Calculated properties

c-zirconia, at 9 GPa; DFT (PBE); atomic volume: 10.7 Å³ per atom [measured: ZrO2 (Fm-3m) at ambient pressure: volume = 11.34 Å³/atom (diffraction)]
ordered W₀.₅Mo₀.₅SeTe [P3m1, No. 156], -1% biaxial strain in the (0001) plane; PBE+D3(BJ); atomic volume: 21.4 Å³ per atom
VSn₂Se₆ [P-3m1, No. 164]; rev-vdW-DF2; atomic volume: 24.1 Å³ per atom
SbNbO4 [Cmmm], at 8 GPa; DFT-LDA; atomic volume: 12.4 Å³ per atom [measured: SbNbO4 (Pna21) at ambient pressure: volume = 13.47 Å³/atom (diffraction)]
ordered ZnS₀.₅Se₀.₅ [P3m1, No. 156]; r2SCAN meta-GGA; atomic volume: 21.1 Å³ per atom
Cu3NbSe3S [R3m]; revPBE; atomic volume: 23.9 Å³ per atom
TiTaNb₅N₇ [Cm, No. 8]; DFT (PBEsol); atomic volume: 10.3 Å³ per atom
ordered Mg₀.₇₅Zn₀.₂₅S₀.₇₅Se₀.₂₅ [Pmm2, No. 25], -1% biaxial strain in the (001) plane; PET-MAD-S 1.6 (machine-learned potential); atomic volume: 22.5 Å³ per atom
TaCr₃VN₅ [Cm, No. 8], +1.2% uniaxial strain along [010]; DFT (PBEsol); atomic volume: 8.6 Å³ per atom
YBr3 [Pm-3m]; PET-OMat-S (machine-learned potential); atomic volume: 43.5 Å³ per atom
InS [Pnnm], started as P21/c; DFT (PBEsol); atomic volume: 22.9 Å³ per atom [measured: volume = 23.29 Å³/atom (diffraction)]
defect chalcopyrite ZnGa2S4 [I-4], -2% biaxial strain in the (001) plane; DFT (PBE); atomic volume: 21.4 Å³ per atom
SiGe [Pmma], at 6 GPa; GFN1-xTB (tight binding); atomic volume: 21.7 Å³ per atom
Ga₂PBi [R3m, No. 160], -3% uniaxial strain along [0001]; SevenNet-l3i5 (machine-learned potential); atomic volume: 26.0 Å³ per atom
TaSi₅C₆ [P3m1, No. 156], +1% biaxial strain in the (0001) plane; DFT (PBE); atomic volume: 11.4 Å³ per atom
TeMoO₆ [P4/mbm, No. 127]; CHGNet 0.3.0 (machine-learned potential); atomic volume: 13.7 Å³ per atom
NbO2 [Fm-3m]; DFT (PBEsol); atomic volume: 10.1 Å³ per atom [measured: NbO2 (I41/a): volume = 11.59 Å³/atom (diffraction)]
YHF [F-43m, No. 216], at 12 GPa; DFT (PBE); atomic volume: 11.9 Å³ per atom
FeNi₂TeO₆ [R3, No. 146], -2% biaxial strain in the (0001) plane; DFT (PBE) (remark: not the ground state); atomic volume: 10.8 Å³ per atom
ordered In₀.₅Ga₁.₅O₃ [Pc, No. 7]; DFT (PBEsol); atomic volume: 10.1 Å³ per atom
rhombohedral germanium telluride, -2% biaxial strain in the (0001) plane; PET-OMat-S (machine-learned potential); atomic volume: 28.0 Å³ per atom [measured: unstrained GeTe (Fm-3m): volume = 27.27 Å³/atom (diffraction)]
cotunnite-type strontium hydride [Pnma, No. 62]; DFT (PBEsol); atomic volume: 14.3 Å³ per atom [measured: volume = 14.93 Å³/atom (293 K, diffraction)]
ZrW₂MoN₄ [P2/m, No. 10], -2% biaxial strain in the (001) plane; PET-OMAD-S (machine-learned potential); atomic volume: 10.1 Å³ per atom
Sn2S2SeTe [P3m1]; PBE+D3(BJ); atomic volume: 25.2 Å³ per atom